Within DFT (r2SCAN), filled skutterudite CeOs₄P₁₂ is found to have a calculated band gap of 0.32 eV. In experiments on it, the optical gap is 0.3 eV (filled skutterudite, optical).
Within revTPSS, zinc-blende BP (space group F4̄3m, #216) is found to have a zone-center TO phonon frequency of 808 cm^-1. In experiments on BP (F-43m), the zone-centre TO phonon is 799 cm⁻¹ (zincblende, 298 K, Raman scattering).
MnP-type IrSi (space group Pnma, #62) was studied in HSE06+D3, where its average volume per atom equals 13.4 Å3/atom. Measurements on it find a volume of 13.99 Å³/atom (diffraction).
Pb3BiV3O12 (space group Cc) (on the r2SCAN structure) was studied in hybrid DFT (HSE06), where its calculated band gap equals 3.71 eV.
Heusler Ni₂TiIn was studied in r2SCAN+D4, where its formation energy per atom equals -0.38 eV per atom. In experiments on it, the formation enthalpy is -114 kJ/mol (by high-temperature direct reaction calorimetry).
cubic Li₂S was studied in HSE06+D3, where its lattice parameter a equals 5.527 Å. As measured, it has a = 5.7 Å (fluorite).
Within PBE0, tetragonal LiLuF₄ is found to have an average volume per atom of 11.6 Å3/atom.
Heusler Pd₂HfIn was studied in vdW-DF2, where its formation energy per atom equals -0.55 eV per atom.
Within r2SCAN0, Ag8GeS6 (space group Pna21) is found to have a formation energy per atom of -0.31 eV per atom. Experimentally, Ag8GeS6 (Pna21) has a formation enthalpy of -287.9 kJ/mol, or -0.1989 eV/atom (powder, 298 K, EMF with Ag4RbI5 solid electrolyte).
Within DFT (PBE), rhombohedral Bi₂Se₃ is found to have an average volume per atom of 32.1 Å3/atom. Experiment gives it a volume of 28.38 Å³/atom (diffraction).
Within optB88-vdW, cubic CaZrO3 (space group Pm-3m) is found to have a formation energy per atom of -3.42 eV per atom. In experiments on CaZrO3 (Pnma), the formation enthalpy is -1765.2 kJ/mol (298 K).
Within rev-vdW-DF2, Pb₇O₄(BO₃)Br₃ (space group C2/c, #15) is found to have an average volume per atom of 21.7 Å3/atom. As measured, Pb7O4(BO3)Br3 (C2/c) has a volume of 21.17 Å³/atom (293 K, diffraction).
Pd2ZrSn (space group Fm-3m) was studied in vdW-DF3-opt2, where its formation energy per atom equals -0.75 eV per atom.
orthorhombic PbHfO₃ (space group Pbam, #55) was studied in HSEsol, where its ε∞ equals 5.26.
MgCr₂O₄ (space group Fd3̄m, #227) was studied in revPBE+D3 (remark: in its own antiferromagnetic order), where its net magnetization equals 0.00 μB/atom.
MnGeAs2 (space group I-42d) was studied in BLYP, where its lattice parameter a equals 5.917 Å and its c lattice constant equals 11.463 Å.
Within PBE0, rock-salt HoN is found to have a formation energy per atom of -1.87 eV per atom. When it is measured, the formation enthalpy is -356 kJ/mol, or -1.84 eV/atom (rock salt).
ferrosilite (FeSiO₃) (space group Pbca, #61) was studied in RPBE, where its shear modulus of a randomly oriented polycrystal equals 33.5 GPa, its polycrystalline Young's modulus E equals 88.6 GPa, its isotropic transverse contraction ratio equals 0.323, its elastic constant C11 equals 92.7 GPa, its elastic constant C12 equals 53.8 GPa and its elastic constant C13 equals 62.5 GPa. In the lab, FeSiO3 (Pbca) shows a shear modulus of 52 GPa (295 K, Voigt-Reuss-Hill average of measured elastic constants) and a Poisson's ratio of 0.28 (295 K, Voigt-Reuss-Hill average of measured elastic constants).
Within HSEsol, CsCl-type CsBr is found to have an ε∞ of 2.98. When it is measured, the electronic permittivity is 2.78 (CsCl structure, 290 K).
Within PBE+D3, dimorphite (As4S3) (space group Pnma) is found to have an elastic constant C33 of 18.4 GPa, an elastic constant C44 of 9.8 GPa and an elastic constant C66 of 8.7 GPa.
SrCu₂O₂ (space group I4₁/amd, #141) was studied in MS2, where its lattice parameter a equals 5.455 Å and its c lattice constant equals 9.789 Å. Experiment gives it a = 5.48 Å (single crystal, X-ray diffraction).
Within vdW-DF-cx, Cr2GeC MAX phase (space group P63/mmc) is found to have a lattice parameter a of 2.918 Å and a c lattice constant of 11.879 Å. Experimentally, it has a = 2.95 Å (powder, X-ray diffraction).
Within PBE+D3, LiIO₃ (space group P6₃, #173) is found to have an ε∞ of 3.95. In the lab, LiIO3 (P63) shows an electronic permittivity of 3.61 (in the basal plane, measured optical dielectric tensor).
Within SCAN, NaBH4 (space group P42/nmc) is found to have a calculated minimum direct band gap of 6.83 eV.
Within DFT (LDA), NaClO3 (space group P213) (remark: of the electrons alone, at long wavelengths) is found to have an index of refraction of 1.60 and a birefringence magnitude of 0.000. As measured, it has a refractive index of 1.513 (at 656.3 nm, 298 K).
tetragonal KO2 (space group I4/mmm) was studied in hybrid DFT (HSE06), where its average volume per atom equals 17.8 Å3/atom. Experiment gives it a volume of 18.16 Å³/atom (diffraction).
Within DFT (PBEsol), wurtzite CuH is found to have a formation energy per atom of 0.08 eV per atom. As measured, CuH (P63mc) has a formation enthalpy of 5.1 kcal/mol, or 0.111 eV/atom (298 K).
Within SCAN, rock-salt NaF (space group Fm-3m) is found to have an average volume per atom of 11.7 Å3/atom. When it is measured, the volume is 12.49 Å³/atom (341 K, diffraction).
inverse spinel MgIn₂S₄ (space group Imma, #74) was studied in DFT (LDA), where its shear modulus of a randomly oriented polycrystal equals 27.6 GPa, its polycrystalline Young's modulus E equals 74.1 GPa and its isotropic transverse contraction ratio equals 0.340.
Within DFT (r2SCAN), EuCdGeS₄ (space group Ama2, #40) is found to have a lattice parameter a of 10.247 Å, a cell parameter along the b axis of 10.164 Å and a c lattice constant of 6.470 Å.
Co2Al5 (space group P63/mmc) was studied in optB88-vdW, where its longitudinal sound speed cl equals 7.33 km/s, its speed of sound (shear) equals 4.32 km/s and its Debye temperature equals 594 K. When it is measured, the Debye temperature is 601 K (single crystal, calorimetric, relaxation calorimetry).
CdI2-type MnI₂ was studied in DFT (PBEsol), where its formation energy per atom equals -0.33 eV per atom. In experiments on it, the formation enthalpy is -242.7 kJ/mol (298 K).